A (31-1) slab of Ca2InRuO6 [No. 12] was studied in r²SCAN, where its γ_surf equals 1.24 J m⁻².
Within HSE06, Bi2OS2 [No. 12] is found to have a calculated energy gap of 2.02 eV. Measurements on Bi2OS2 (P4/nmm) find an optical gap of 0.99 eV (from a Tauc plot that assumes a direct transition, at an unstated temperature, by diffuse reflectance, on a powder).
Nb2NiAl3 [No. 166] was studied in r²SCAN+rVV10, where its mean atomic volume equals 14.7 Å³/atom.
barium hydroxide (Ba(OH)2) [No. 14] was studied in r²SCAN+rVV10, where its bulk modulus B equals 52 GPa.
Ba2Pb3O8 [No. 12] was studied in r²SCAN, where its bulk modulus B equals 87 GPa.
Within r²SCAN, zinc-blende GeSi [F-43m] is found to have a shear elastic modulus of 64 GPa and a Young's modulus E of 153 GPa.
Within HSE06, GeSi2Te6 [No. 15] is found to have a calculated energy gap of 1.00 eV.
Within perturbation theory (r²SCAN), In2Te2Se [Cc] is found to have a high-frequency dielectric constant ε_∞ used in the AMSET calculation of 8.1.
chalcopyrite silver gallium selenide (temperature: 300) was studied in Boltzmann equation in the hybrid HSE06, where its average lattice thermal conductivity at 300 K from the Boltzmann transport equation (HSE06) equals 1.21 W/m·K, its HSE06-BTE phonon thermal conductivity at 300 K, minimised over all directions equals 1.15 W/m·K, its κ_L,max/κ_L,min at 300 K (HSE06, BTE) equals 1.09, its mode-averaged relative phonon linewidth ⟨Γ/ω⟩ (HSE06 + BTE, 300 K) equals 3.97 % and its κ_C/(κ_P + κ_C) at 300 K (phonon BTE, HSE06) equals 9.21 %. In experiments on AgGaSe2 (I-42d), the thermal conductivity is 1 W/(m K) (chalcopyrite).
europium(II) bromide (EuBr2) [No. 58] was studied in r²SCAN, where its shear elastic modulus equals 8 GPa and its Young's modulus E equals 21 GPa.
Ga4GeBi2Te [I-42m] was studied in r²SCAN+rVV10, where its phonon MFP at 50% of cumulative κ_L at 300 K from the Boltzmann transport equation with r2SCAN equals 174.8 nm and its r2SCAN BTE 4ph share of heat-carrying phonon scattering at T = 300 K equals 13.1 %.
GaSi2Sb [No. 122] was studied in r²SCAN+rVV10, where its lattice thermal conductivity along the a axis at 300 K from the Boltzmann transport equation with r2SCAN equals 57.62 W/m·K, its κ_L along b at 300 K (r2SCAN, phonon BTE) equals 57.62 W/m·K, its phonon thermal conductivity along the c axis at 300 K from r2SCAN Boltzmann transport calculations equals 52.73 W/m·K, its phonon MFP at 50% of cumulative κ_L at 300 K from the Boltzmann transport equation with r2SCAN equals 441.9 nm, its isotopically pure average lattice thermal conductivity at 300 K (r2SCAN, BTE) equals 60.29 W/m·K and its r2SCAN BTE 4ph share of heat-carrying phonon scattering at T = 300 K equals 15.0 %.
Ga4Sb3As [I-42m] was studied in G0W0 from r²SCAN (with r²SCAN's spin-orbit coupling added), where its calculated minimum direct band gap (G0W0+SOC) equals 0.65 eV and its calculated E_g,dir − E_g (G0W0+SOC) equals 0.00 eV.
Within BSE on r²SCAN, MgHfO3 [R-3] is found to have an O K-edge XLD of 1.40 Mb and an E_CBM − E_peak for the first O K-edge XANES peak (BSE) of 1.8 eV.
Within r²SCAN, HfMoN2 [P-6m2] (temperature: 300) (remark: without scattering by electrons; metallic, and in good metals electrons carry most of the heat; the lattice part leaves out scattering by electrons, so may be too high) is found to have a LTC in the direction of easiest heat flow at 300 K from the phonon Boltzmann equation at the r2SCAN level of 85.45 W/m·K, an isotopically pure average lattice thermal conductivity at 300 K (r2SCAN, BTE) of 80.45 W/m·K, a lattice thermal conductivity along the a axis at 300 K from the Boltzmann transport equation with r2SCAN of 85.45 W/m·K, a κ_L along b at 300 K (r2SCAN, phonon BTE) of 85.45 W/m·K and a phonon thermal conductivity along the c axis at 300 K from r2SCAN Boltzmann transport calculations of 33.12 W/m·K.
kesterite AgCuZnSnSe4 was studied in Boltzmann equation in the hybrid HSE06, where its κ_C/(κ_P + κ_C) at 300 K (phonon BTE, HSE06) equals 4.13 %, its κ_L,max/κ_L,min at 300 K (HSE06, BTE) equals 1.03, its HSE06-BTE phonon thermal conductivity at 300 K, minimised over all directions equals 2.39 W/m·K, its mode-averaged relative phonon linewidth ⟨Γ/ω⟩ (HSE06 + BTE, 300 K) equals 4.33 % and its directionally averaged HSE06 κ_L at 300 K equals 2.44 W/m·K.